With GGA-PBE, we obtain for Li₂O₆SbTa (#83) (at a pressure of 12 GPa) a cell volume per atom of 10.8 A^3/atom.

Calculations on O₂Sn (#180) (at a pressure of 6 GPa) with GGA-PBE yield a cell volume per atom of 19.5 A^3/atom. Experiment gives O2Sn (P42/mnm) at ambient pressure a volume of 11.92 Å³/atom (diffraction).

With SevenNet-0 (machine-learned potential), we obtain for PdPtSTe (#25) a cell volume per atom of 23.0 A^3/atom.

Calculations on cubic H₂Tb with CHGNet 0.3.0 (machine-learned potential) (remark: not the ground state) yield a cell volume per atom of 12.0 A^3/atom. Experimentally, H2Tb (Fm-3m) has a volume of 12.03 Å³/atom (diffraction).

Calculations on C₃N₃NbTi₅ (#156) with GFN1-xTB (tight binding) yield a cell volume per atom of 9.0 A^3/atom.

Calculations on ordered Mg₀.₅Cd₀.₅Se (#160) with PET-OMAD-S (machine-learned potential) yield a cell volume per atom of 27.2 A^3/atom.

With SevenNet-l3i5 (machine-learned potential), we obtain for O₇Pb₃Sn₂ (#139) a cell volume per atom of 15.0 A^3/atom.

Calculations on CNTi₂ (#123) (ε_biax = +0.5% in the (100) plane) with PET-OMat-S (machine-learned potential) yield a cell volume per atom of 10.0 A^3/atom.

With CHGNet 0.3.0 (machine-learned potential), we obtain for MgPbSeTe (#156) a cell volume per atom of 34.2 A^3/atom.

With SevenNet-0 (machine-learned potential), we obtain for GeInO₇ScSi (#1) a cell volume per atom of 12.7 A^3/atom.

With vdW-DF-C09, we obtain for MoS₄Sn (#187) a cell volume per atom of 19.4 A^3/atom.

With PBE+D3(BJ), we obtain for Al₂InN₃ (#164) a cell volume per atom of 11.7 A^3/atom.